First-principles data

## Ge (P43212)
GFN1-xTB (tight binding) results
V/N: 22.4 Å³/atom
measured: volume = 20.45 Å³/atom (diffraction)

## rock-salt indium nitride, biaxial ε_∥ = -0.75%, (001) plane
RPBE results
V/N: 13.1 Å³/atom
measured: unstrained InN (P63mc): volume = 15.39 Å³/atom (diffraction)

## InSc2AlN4 (P3m1)
DFT (PBE) results
V/N: 13.9 Å³/atom

## skippenite (Bi₂Se₂Te)
GFN1-xTB (tight binding) results
V/N: 27.3 Å³/atom
measured: volume = 29.43 Å³/atom (diffraction)

## Au₆GaSb (Pmm2, no. 25)
PET-OMAD-S (machine-learned potential) results
remark: doubtful: it relaxed to a cell whose proportions differ from the given one's by over 8%
V/N: 17.8 Å³/atom

## tetragonal β-bismuth oxide
DFT (PBE) results
V/N: 19.3 Å³/atom
measured: volume = 16.91 Å³/atom (diffraction)

## WMoTe₄ (P-6m2, no. 187), P = 1 GPa
rev-vdW-DF2 results
V/N: 25.0 Å³/atom

## Ge₂AsF (Pmn2₁, no. 31)
DFT-LDA results
V/N: 19.4 Å³/atom

## ZrSiC₂ (P6₃mc, no. 186)
PET-OMat-S+D3(BJ) (machine-learned potential) results
V/N: 13.3 Å³/atom

## Ga₃PSb₂ (Imm2, no. 44)
DFT (PBEsol) results
V/N: 25.4 Å³/atom

## Li₂TaNbS₆ (R3, no. 146), biaxial ε_∥ = +1%, (0001) plane
DFT (PBE) results
V/N: 19.7 Å³/atom

## AlTaN2O (C2/m)
DFT (PBEsol) results
V/N: 11.8 Å³/atom

## Cd₆SeTe₅ (P-3m1, no. 164)
DFT (PBEsol) results
V/N: 26.3 Å³/atom

## 4H-silver
PET-OMat-S (machine-learned potential) results
V/N: 17.8 Å³/atom
measured: volume = 18.04 Å³/atom (diffraction)

## Mg2Zn4Se3Te3 (P3m1)
RPBE+D3 results
V/N: 27.1 Å³/atom

## Co2Ni3Si10 (I4/mmm), -4.5% biaxial strain in the (001) plane
DFT (PBEsol) results
V/N: 12.3 Å³/atom

## CoNiSi₄ (R-3m, no. 166), under uniaxial strain of +1.5% in the [0001] direction
DFT-LDA results
V/N: 12.4 Å³/atom

## AuTl₃ (Pm-3n, no. 223)
PET-OMat-S (machine-learned potential) results
V/N: 28.3 Å³/atom

## Co2Ni3Cu2 (R3m), -1% biaxial strain in the (0001) plane
MACE-MPA-0 (machine-learned potential) results
V/N: 11.0 Å³/atom

## InGa₂BN₄ (P3m1, no. 156), P = 4 GPa
DFT (r2SCAN) results
V/N: 10.8 Å³/atom

## Heusler LaAg₂In
DFT (r2SCAN) results
V/N: 23.3 Å³/atom
measured: volume = 22.90 Å³/atom (diffraction)

## IrCS4 (P21/c), -0.75% uniaxial strain along [100]
DFT (PBEsol) results
V/N: 17.4 Å³/atom

## HfTlAlP2 (P-4m2)
DFT (PBEsol) results
V/N: 24.6 Å³/atom

## TiCrN₂ (R-3m, no. 166)
DFT (PBEsol) results
V/N: 8.9 Å³/atom

## RuCuAl₄ (P4/mmm, no. 123)
SevenNet-l3i5 (machine-learned potential) results
V/N: 16.8 Å³/atom

## vanadium(III) fluoride (R-3c, no. 167)
PET-OMat-S (machine-learned potential) results
V/N: 14.1 Å³/atom
measured: volume = 12.95 Å³/atom (diffraction)

## Ti2CO2 (I4/mmm), at 6 GPa
PBEsol+D3(BJ)-ATM results
V/N: 11.0 Å³/atom

## Ti₆C₅ (C2/m, no. 12)
DFT (PBEsol) results
V/N: 10.9 Å³/atom

## HfTiN2 (P-6m2)
CHGNet 0.3.0 (machine-learned potential) results
V/N: 11.0 Å³/atom

## Cu₂AsBr (P3m1, no. 156), under uniaxial strain of +3% in the [11-20] direction
DFT (PBEsol) results
V/N: 19.9 Å³/atom

## Ti₂Mo₂CN (I-4m2, no. 119), P = 12 GPa
DFT (r2SCAN) results
V/N: 11.9 Å³/atom

## Sn₂ZrTiO₆ (P4/mmm, no. 123)
DFT (PBEsol) results
V/N: 13.0 Å³/atom